Crystal	Symmetry	System	Theory	Remark	Result	measured
cubic Ir₃In	Pm3̄m, No. 221	Cd-for-In substitution, sublattice concentration 1/8	BLYP	doubtful: it includes the strain energy of another functional's geometry	substitution energy 0.36 eV	-
rock-salt KCl	Fm-3m	-	PET-MAD-S 1.6+D3(BJ) (machine-learned potential)	-	volume per atom 30.3 A^3/atom	volume = 30.94 Å³/atom (diffraction)
tetragonal W₁₄TaMo	I4̄2m, No. 121	-	EAM (force field)	-	volume per atom 16.7 A^3/atom	-
tetragonal TiAg(100)	P4/nmm, No. 129	film 8.5 angstroms in thickness	optB86b-vdW	doubtful: it includes the strain energy of another functional's geometry	surface formation energy 1.90 J/m2	-
rhombohedral Li₂TaNbO₆	R3, No. 146	Hg-for-Li substitution (site 2 of 2), sublattice concentration 1/8	r2SCAN meta-GGA	doubtful: it includes the strain energy of another functional's geometry	substitution energy 6.15 eV	-
trigonal MgCdZnO₃	P3m1, No. 156	-	GGA-PBE	-	stiffness matrix element C33 207.2 GPa; stiffness matrix element C44 22.09 GPa; ν_H 0.372; longitudinal sound velocity v_l (polycrystalline) 5.420 km/s; isotropic aggregate V_S 2.447 km/s; Debye characteristic temperature from elastic data 342.7 K	-
orthorhombic NbVO₅(100)	Pmn2₁, No. 31	film 7.4 angstroms in thickness	GGA-PBE	-	calculated lowest direct bandgap 2.172 eV	-
monoclinic GeSi₂N₄	Pm, No. 6	Al-for-Ge substitution (site 2 of 2), sublattice concentration 1/4	GGA-PBE	doubtful: it includes the strain energy of another functional's geometry	substitution energy -1.55 eV	-
brucite-type CdH₂O₂	-	-	optB88-vdW	-	harmonic average of the effective mass of holes over crystal directions 1.211 m0	-
cubic SrPbNb₂O₆	Fm3̄m, No. 225	-	r²SCAN+rVV10	-	D(E) averaged from about 0.4 eV below to about 0.4 eV above E_F 0.292 states/eV per atom	-
monoclinic SiGe₃	Cm, No. 8	-	MACE-MPA-0 (machine-learned potential)	-	formation energy 0.08 eV/atom	-
trigonal InGa₃Te₂Se₂	P3m1, No. 156	As-for-Se substitution (site 1 of 2), dopant: As, 25%	PBE+D3(BJ)	doubtful	net magnetic moment of the simulation cell (spin only) 0.101 μ_B; largest local magnetic moment (spin contribution) 0.025 μ_B	-